Computed values

Within HSE, the (001) facet of SrGa2Al (#62) (11.4 Å thick film) is found to have a computed energy band gap of 0.00 eV.

A (11-20) slab of TiMoC (approximately 8 Å thick, with Zr on the outermost Ti sites) was studied in HSE, where its computed energy band gap equals 0.00 eV.

Within r²SCAN, the (010) facet of orthorhombic IrSi (9.7 Å thick film) is found to have a computed energy band gap of 0.00 eV.

Within HSE, the (110) facet of Pd3Ni7 (#12) (10.4 Å thick film) is found to have a computed energy band gap of 0.00 eV.

Within HISS, the (111) facet of YbPt3 (#221) (9.3 Å thick film) is found to have a computed energy band gap of 0.00 eV.

Within r2SCAN+rVV10, K2LiScCl6 (#87) is found to have a computed energy band gap of 4.36 eV.

Within r²SCAN, the (100) surface of Si2GeSn (P2/m) (6.7 Å film, hydrogen-capped) is found to have a computed energy band gap of 0.55 eV.

Within HSE03, Y3Cu2Zn4 (#12) is found to have a computed energy band gap of 0.00 eV.

ordered MoS0.6Se1.4 (#8) was studied in HISS+SOC, where its computed energy band gap equals 1.45 eV.

Within r2SCAN+rVV10, a sheet of Hf2TiSe6 (P-31m) (4 layers) is found to have a computed energy band gap of 0.32 eV.

The (010) facet of PbCd2SeTe2 (#8) (4.5 Å thick film) was studied in LDA, where its computed energy band gap equals 1.79 eV.

A 2D slab of Y2OBr2 (#12) (1L) was studied in LDA (remark: doubtful: the gap is so narrow that the bands may be crossed or inverted), where its computed energy band gap equals 0.04 eV.

Within HSE, the (100) facet of RuRh2Pt (#119) (5.7 Å thick film) is found to have a computed energy band gap of 0.00 eV.

Within rMS-RPBEl, the (110) facet of Y2PtIn (#123) (12.5 Å thick film) is found to have a computed energy band gap of 0.00 eV.

Within HSE, the (010) facet of Ag2PdF4 (#14) (8.7 Å thick film) is found to have a computed energy band gap of 3.12 eV.

The (100) surface of CaAg2SiSe4 (I222) (3.5 Å film) was studied in HISS, where its computed energy band gap equals 3.30 eV.

The (010) facet of Pb3S2Se (#15) (6.3 Å thick film) was studied in optB86b-vdW, where its computed energy band gap equals 0.00 eV.

FePd2Mn3Ni9 (#44) was studied in GGA-PBEsol, where its computed energy band gap equals 0.00 eV.

Within r²SCAN, the (001) facet of CaPd4P2 (#136) (9.2 Å thick film) is found to have a computed energy band gap of 0.00 eV.

Within GGA-PBEsol, InGa5P4As2 (#8) is found to have a computed energy band gap of 0.76 eV.

Within r2SCAN+rVV10, the (101) facet of Nb4AlB (#124) (5.8 Å thick film) is found to have a computed energy band gap of 0.00 eV.

VCr2Co5 (#139) was studied in r²SCAN, where its computed energy band gap equals 0.00 eV.

Within HISS, the (010) facet of K2Ni3Se4 (#70) (10.4 Å thick film) is found to have a computed energy band gap of 0.00 eV.

The (100) facet of ZrTaC2 (#129) (6.4 Å thick film) was studied in HSE, where its computed energy band gap equals 0.00 eV.

The (110) facet of Ni3Fe (#123) (3.5 Å thick film) was studied in HSE, where its computed energy band gap equals 0.00 eV.

When ZrN (Fm-3m) is measured, the band gap is 0 eV (a metal, no gap). ZrN (#189) was studied in GGA-PBEsol, where its computed energy band gap equals 0.00 eV.

Li2HfCl6 (#148) was studied in HSE06+D3, where its computed energy band gap equals 5.57 eV.

Within HISS, the (110) facet of NbRhAu (#107) (7.1 Å thick film) is found to have a computed energy band gap of 0.00 eV.

Within HSE, Cs2Rb2Na4SeS3 (#107) is found to have a computed energy band gap of 3.24 eV.

Within WC, the (100) facet of Au4Cu3 (#139) (4.4 Å thick film) is found to have a computed energy band gap of 0.00 eV.

Within GGA-PBEsol, the (110) facet of PdAuSn (#107) (15.0 Å thick film) is found to have a computed energy band gap of 0.00 eV.

Within HSE, a (100) slab of Rb2MgHF3 (thickness ≈ 10 Å, indexed as {100} in the underlying tetragonal cell) is found to have a computed energy band gap of 4.70 eV.